First-principles data

1. rock-salt InSb (space group Fm-3m): rSCAN computed energy gap 0.0 eV [expt.: InSb (F-43m): band gap = 0.16 eV]
2. CuCd4As3 (space group P-6m2, hexagonal): SCAN computed energy gap 0.0 eV
3. ordered K0.5Na0.5F (space group R-3m, rhombohedral): PBE0@PBE computed energy gap 9.2 eV
4. GaScBAs3 (space group P6_3mc, hexagonal), lattice parameters set to GaAlBAs3 values: vdW-DF-C09 computed energy gap 0.0 eV
5. AlN (space group P63/mmc): GLLB-SC computed energy gap 4.1 eV [expt.: AlN (P63mc): band gap = 6.02 eV]
6. ScY3O6 (space group P-3m1, trigonal): GGA-PBE computed energy gap 3.4 eV
7. Sc3In2AlN6 (space group C2/m, monoclinic): DFT-LDA computed energy gap 1.5 eV
8. ZrSnO4 (space group C2, monoclinic): HSE06 hybrid DFT computed energy gap 4.3 eV
9. In3Ag5O4 (space group C2/m, monoclinic), under 6 GPa pressure: GGA-PBEsol computed energy gap 0.0 eV
10. ordered ZnS0.5Se0.5 (space group P3m1, trigonal): HSE06 hybrid DFT computed energy gap 2.7 eV
11. YTaO4 (space group P-4m2, tetragonal), under 4.5 GPa pressure: HSE06@PBE computed energy gap 4.3 eV [expt.: YTaO4 (phase not stated) at ambient pressure: optical gap = 5.0 eV (luminescence excitation spectrum)]
12. ordered Mg0.5Zn0.5SnO3 (space group Pmc2_1, orthorhombic): DFT-LDA computed energy gap 1.3 eV
13. MgSiPAs (space group R3m, rhombohedral), (0001) in-plane biaxial strain of +3%: GGA-PBEsol computed energy gap 0.0 eV
14. B4N3As (space group Pmm2, orthorhombic): DFT-LDA computed energy gap 0.4 eV
15. V5B2Si (space group I4/mcm, tetragonal): DFT-LDA computed energy gap 0.0 eV
16. NbCoTe2, 2D sheet, under an in-plane biaxial strain of -1%: GGA-PBE computed energy gap 0.0 eV
17. Ga3Al3N2P4 (space group Cm): PW91 computed energy gap 0.0 eV
18. ordered W0.75Mo0.25S2 (space group P-6m2, hexagonal): HSE03 computed energy gap 1.2 eV [expt.: W0.75Mo0.25S2 (alloy, P63/mmc): band gap = 2.27 eV (1 layer, 300 K, scanning tunnelling spectroscopy)]
19. c-HfO2: SCAN computed energy gap 4.3 eV [expt.: HfO2 (phase not stated): band gap = 5.5 eV (approximate)]
20. Cr2AgTe4 (space group Fd-3m, cubic), (001) in-plane biaxial strain of +1%: GGA-PBEsol computed energy gap 0.0 eV
21. WTe2, 2D sheet, uniaxial strain εyy = -0.8%, y in-plane and ⊥ shortest lattice vector: GGA-PBE computed energy gap 1.0 eV
22. CsI (space group Fm-3m), +1% biaxial strain in the (111) plane: HSE06@PBE computed energy gap 4.9 eV [expt.: unstrained CsI (Pm-3m): band gap = 6.2 eV]
23. BiCl3, 2D sheet, under an in-plane biaxial strain of +1.2%: HSE06@PBE computed energy gap 4.3 eV
24. TiVCo2Si2 (space group P2_1/m, monoclinic), (001) in-plane biaxial strain of +1%: GGA-PBE computed energy gap 0.0 eV
25. PbGeO2 (space group P4/nmm): GGA-PBE computed energy gap 1.4 eV
26. Bi2TeO6 (space group R-3, rhombohedral): HSE06@PBE computed energy gap 4.1 eV
27. SrAl2ZrO6 (space group R32, rhombohedral): HSE06@PBE computed energy gap 5.5 eV
28. fluorite-type ScH2 (space group Fm-3m, cubic): r2SCAN meta-GGA computed energy gap 0.0 eV
29. YSc4Al2N7 (space group I4mm, tetragonal), (100) in-plane biaxial strain of -1.6%: GGA-PBE computed energy gap 0.0 eV
30. Cu2ScAlO4 (space group C2/m, monoclinic), under uniaxial strain of +1% in the [010] direction: mBJ computed energy gap 2.2 eV
31. WSeO6 (space group Pmma, orthorhombic): GGA-PBEsol computed energy gap 0.0 eV
32. CdInAlO4 (space group Imma, orthorhombic): SCAN computed energy gap 1.8 eV